Simulation summary

r2SCAN+rVV10 predicts that V_{O} (q = 0) (site 3 of 4) in Mg4CdZnO6 (P2/m) (24-atom cell) has a computed widest gap near the Fermi level of 1.254 eV and a computed gap between filled and empty levels of 0.716 eV.
DFT-PBEsol predicts that Li_{i} (q = 0) in Al3BN4 (P-42m) (under +2.4% of biaxial strain in the (001) plane, 32-atom cell) has a largest shift of a host atom of 0.813 Å.
When AgBr (Fm-3m) is measured, the volume is 24.07 Å³/atom (diffraction). PET-MAD-S 1.6 (machine-learned potential) predicts that zinc-blende silver monobromide has a volume of 30.5 Å³/atom.
DFT-HSE06 gives the (11-20) surface of SrCeO3 (P3m1) (5.8 Å film) a computed band gap of 3.61 eV.
PET-OMat-S (machine-learned potential) predicts that Mg_{Zn} (q = 0) in ordered Mg0.75Zn0.25Se (R-3m) (32-atom cell, from the pure elements) has a formation energy of -1.73 eV.
PBE+D4 predicts that a sheet of Hg2PBr (R3m) (3 layers) has a density of states within about 0.2 eV of the Fermi level of 0.107 states/eV per atom.
DFT-PBEsol gives the (100) surface of HfSiO4 (P-421m) (4.5 Å film) a surface energy of 0.45 J/m2.
PBE+D3 gives a (11-20) slab of AlH3 (aluminum trihydride) (R-3c) (9.0 Å film) (remark: doubtful: it includes the strain energy of another functional's geometry) a surface energy of 0.74 J/m2.
DFT-PBE gives ordered Ta0.5Nb0.5C(100) surface (C2/m) (11.1 Å film) a surface energy of 3.15 J/m2.
r2SCAN+D3(BJ) gives an isolated sheet of Sb3GaSe4Te2 (Cm) (1 layer) a formation energy of -0.20 eV/atom.
HSE06@PBE gives a sheet of Sn3ZnO4 (remark: doubtful) an ionization energy of 5.60 eV.
DFT (LDA) predicts that B2 MgAg(110) surface (7.0 Å film) has a density of states within about 0.2 eV of the Fermi level of 0.462 states/eV per atom.
DFT (LDA) predicts that ordered Mg0.75Zn0.25S(110) surface (P4/mmm) (5.1 Å film) has an ionization energy of 5.68 eV.
rVV10 predicts that CoPd2Ni (Cmmm) has a density of states within about 0.4 eV of the Fermi level of 1.308 states/eV per atom, a spin polarisation near the Fermi level of -65.32 % and a largest spin moment on one atom of 1.917 μB.
DFT-PBEsol predicts that CsKAg2O2 (Immm) has a mean electron effective mass of 0.50 m_e.
WC gives Ti substituting for Sb in a sheet of SnSb2Te4 (1 in 8) a net spin moment of the cell of 0.922 μB and a largest spin moment on one atom of 0.693 μB.
DFT-PBEsol gives a (001) film of Ag2CuAl2 (about 9 Å thick ({110} on the underlying tetragonal axes)) a work function of 4.25 eV.
rev-vdW-DF2 predicts that a sheet of α-SnSe (Pnma) (1 layer) has a formation energy of -0.33 eV/atom.
optB88-vdW gives Br_{Te} (site 1 of 4) in WMo3Se4Te4 (P3m1) (1 in 16) (remark: doubtful: it includes the strain energy of another functional's geometry) a substitution energy of 0.03 eV.
DFT-PBEsol gives KYS2(11-20) surface (R-3m) (8.1 Å film) an ionization energy of 4.73 eV.
WC gives a (101) slab of ZrSiSe (zirconium silicon selenide) (P4/nmm) (13.2 Å film) a work function of 5.04 eV.
DFT-PBE predicts that P_{C} (site 5 of 5) in ordered Sn0.2Si0.8C (R3m) (1 in 15) has a lattice constant a of 3.237 Å, a lattice constant c of 39.83 Å, a mean distance from the doped site to its 4 nearest neighbours of 2.221 Å and a change in volume per atom of 3.783 %.
PBEsol+D3 predicts that CdZn2SSe2(11-20) surface (P3m1) (4.0 Å film) has an ionization energy of 5.84 eV.
PET-MAD-S 1.6 (machine-learned potential) gives an isolated sheet of TaRhS4 a formation energy of -0.94 eV/atom.